Calculations on Lu₂Au₃Hg (P4mm) with r²SCAN yield a volume of 20.4 Å³/atom. Calculations on BaTiO₃ (BTO) (I4cm) with r²SCAN yield a volume of 13.0 Å³/atom. When BaTiO3 (R3m) is measured, the volume is 12.84 Å³/atom (diffraction).